Computed values

Al₈Ge(411) surface (I4/mmm) | r²SCAN | WF: 4.21 eV
FeZnYBaO₅ (P4mm) | HSE06 | energy above the lowest-energy combination of other phases: 60 meV atom⁻¹
GaAg₃Mg₂ (Cmmm) | r²SCAN | shear modulus G: 24 GPa | E-modulus: 66 GPa
Mo₃Sb(211) surface (Pm3̄n) | PBEsol | WF: 4.23 eV
K2La5In2Te6 (P-3m1) | r2SCAN+rVV10 | compression modulus: 38 GPa
fluorite-type MgH₂ | HSE06 | calculated energy band gap: 0.00 eV
CuCo₃Ge₄ (R3) | r²SCAN | magnetic moment: 0.12 μ_B/atom
SnZn₁₅SrGe₁₅Sb₃₂ (P4̄) | HSEsol | calculated energy band gap: 0.00 eV
Ba₂NF (R3̄m) | r2SCAN+rVV10 | shear modulus G: 27 GPa | E-modulus: 69 GPa
MgV₂O₈H₄ (C2) | r2SCAN+rVV10 | E_form: -1.99 eV per atom
HfCe₄Ca₂N₈ (I4/mmm) | r²SCAN | magnetic moment: 0.00 μ_B/atom
NaLi10Ca4NbSi4S20 (I-42m) | r2SCAN+rVV10 | density: 2.33 g/cm^3 | energy above the lowest-energy combination of other phases: 18 meV atom⁻¹ | atomization energy per atom: 4.32 eV per atom
Ru₃Mo (P6₃/mmc) | r²SCAN | E_form: -0.05 eV per atom
BaMn(BO3)2 (R-3), neutral O vacancy, O-rich | r2SCAN+rVV10 | defect formation enthalpy ΔHf: 2.84 eV
TiMgGe₃O₉ (P1̄) | r²SCAN | ε∞ (r2SCAN): 4.21
Ni₃₁Si₁₂(101̄2) surface (P321), treated as non-magnetic | r²SCAN | surface energy: 2.25 J/m2
WTa₂Al₂MgN₆ (Cmcm) | r²SCAN | shear modulus G: 239 GPa | E-modulus: 570 GPa
ZrSrSb (P4/nmm) | r²SCAN | E_form: -0.87 eV per atom
Sc₂Si₂O₇ (P4₁2₁2) | HSE06 | calculated energy band gap: 6.54 eV
In₄Cd₇Ag₄LiSe₁₅I (P1) | HSEsol | density: 5.61 g/cm^3 | energy above the lowest-energy combination of other phases: 26 meV atom⁻¹
MgO (P6₃/mmc) | r²SCAN | density: 3.59 g/cm^3 | energy above the lowest-energy combination of other phases: 41 meV atom⁻¹ | atomization energy per atom: 5.21 eV per atom; vs experiment: MgO (Fm-3m): density = 3.58 g/cm³ (Irtran 5), cohesive energy = 1013 kJ/mol (sum over several changes of state)
WBSe₃ (R3m) | HSE06+D3 | cell volume per atom: 17.6 A^3/atom
GeS (Pmmn) | r2SCAN+rVV10 | cell volume per atom: 23.8 A^3/atom; vs experiment: GeS (Pnma): volume = 20.48 Å³/atom (diffraction)
AlGaZnLi₂S₅ (P2₁) | HSE06 | calculated energy band gap: 4.10 eV